Within optB88-vdW, MnCoAlSi (F-43m) is found to have a formation energy of -0.40 eV per atom. Within PBE+D3, Bi2O2Se (I4/mmm) is found to have a formation energy of -0.99 eV per atom. In the lab, it shows a formation enthalpy of -438 kJ/mol (give or take 0.035, at 298 K, from decomposition pressures). HfTiVN3 (P-3m1) (P-3m1 site ordering, fraction of unlike pairs = 0%) was studied in DFT-r2SCAN, where its formation energy equals -1.68 eV per atom. Within PET-MAD-S 1.6 (machine-learned potential), In2AlBi3 (P3m1) is found to have a formation energy of -0.05 eV per atom. Within LAK, NbReSSe3 (P3m1) (remark: doubtful: it includes the strain energy of another functional's geometry) is found to have a formation energy of -0.54 eV per atom. KFe2As2 (I4/mmm) was studied in MACE-MPA-0 (machine-learned potential), where its formation energy equals -0.28 eV per atom. Within LAK, ordered Sn0.4Ge0.2Si0.4 (R3m) (remark: doubtful: it includes the strain energy of another functional's geometry) is found to have a formation energy of 0.18 eV per atom. Within DFT-r2SCAN, WSnS3Se (P3m1) (remark: doubtful: it includes the strain energy of another functional's geometry) is found to have a formation energy of -0.41 eV per atom. Within PW91, ordered In0.375Ga0.625N (Pm) is found to have a formation energy of -0.41 eV per atom. Within DFT-r2SCAN, Sr2HfSnO6 (Fm-3m) is found to have a formation energy of -3.12 eV per atom. La2Co2GaAs (Imm2) was studied in optB88-vdW, where its formation energy equals -0.59 eV per atom. Within rev-vdW-DF2, AgAu3S8 (Amm2) is found to have a formation energy of 0.04 eV per atom. Within vdW-DF-cx, TiNiGe (Pnma) is found to have a formation energy of -0.70 eV per atom. Within DFT-r2SCAN, SrCaHf2O6 (P4/mmm) is found to have a formation energy of -3.55 eV per atom. ordered Hg0.5Mg0.5Se0.5Te0.5 (R3m) was studied in DFT-PBEsol, where its formation energy equals -0.60 eV per atom. Within SevenNet-0 (machine-learned potential), Sr2HfTaO6 (I4/m) is found to have a formation energy of -3.13 eV per atom. ordered Si0.5Ge0.5 (I-4m2) was studied in DFT-r2SCAN (remark: doubtful: it includes the strain energy of another functional's geometry), where its formation energy equals 0.44 eV per atom. Within DFT (LDA), PbSi2CGe2 (P3m1) (remark: doubtful: it includes the strain energy of another functional's geometry) is found to have a formation energy of 0.27 eV per atom. Within DFT-PBE, InB2As2P (P3m1) (remark: doubtful: it includes the strain energy of another functional's geometry) is found to have a formation energy of 0.02 eV per atom. Within PET-OMAD-S (machine-learned potential), InGa3Al2P6 (P-4m2) is found to have a formation energy of -0.41 eV per atom. Within optB86b-vdW, SnVS4 (P-3m1) (remark: doubtful: it includes the strain energy of another functional's geometry) is found to have a formation energy of -0.56 eV per atom. Within DFT-PBE, Sr2ZrRuO6 (I4/m) is found to have a formation energy of -2.55 eV per atom. Within SevenNet-0 (machine-learned potential), KInF4 (potassium tetrafluoroindate) (I4/mcm) (remark: doubtful) is found to have a formation energy of -2.57 eV per atom. Within SevenNet-l3i5 (machine-learned potential), Ru3Rh2NiAl6 (Immm) is found to have a formation energy of -0.87 eV per atom. A free-standing 2D crystal of MoTeSe was studied in DFT-PBEsol, where its formation energy equals -0.43 eV per atom. Within AM05, ordered Mg0.5Cd0.25Zn0.25O (Pm) is found to have a formation energy of -2.00 eV per atom. ordered Ge0.5Sn0.5O (P4/nmm) was studied in SevenNet-0 (machine-learned potential) (remark: doubtful: it includes the strain energy of another functional's geometry), where its formation energy equals -1.20 eV per atom. ordered CuGa0.5In0.5O2 (P-3m1) was studied in AM05, where its formation energy equals -1.19 eV per atom. Within AM05, PdPt5 (P-6m2) is found to have a formation energy of 0.05 eV per atom. Within DFT-PBEsol, SnO2 (tin dioxide) (P6_3/mmc) is found to have a formation energy of -1.24 eV per atom. In the lab, SnO2 (rutile, P42/mnm) shows a formation enthalpy of -138.8 kcal/mol. Within DFT-PBE, Tm2FeCo3Ge4 (P-4m2) is found to have a formation energy of -0.56 eV per atom. Zr6BiSb (P-6m2) was studied in DFT (LDA) (remark: doubtful: it includes the strain energy of another functional's geometry), where its formation energy equals -0.34 eV per atom.